compound & symmetry & functional & ΔE_f [eV/atom] & expt. \\
\hline
ThTi2O6 & C2/m & HSE06 & -3.5 & formation enthalpy = -3097 kJ/mol (298 K, oxide melt drop solution calorimetry) \\
plumbic oxide (PbO2) & No. 62 & r2SCAN & -0.8 & PbO2 (plattnerite, P42/mnm): formation enthalpy = -277.4 kJ/mol (298.15 K) \\
O6TiW2 & No. 136 & r2SCAN & -2.4 & - \\
Pd3Rb2S4 & No. 69 & r²SCAN+rVV10 & -0.9 & - \\
cubic rubidium hexabromostannate(IV) & - & vdW-DF3-opt2 & -1.2 & - \\
Na3La3Sn2Ge & Pmc21 & r2SCAN & -0.6 & - \\
CoNa3O4 & No. 121 & PBE & -1.2 & - \\
EuAlF5 & C2/c & r2SCAN & -3.9 & - \\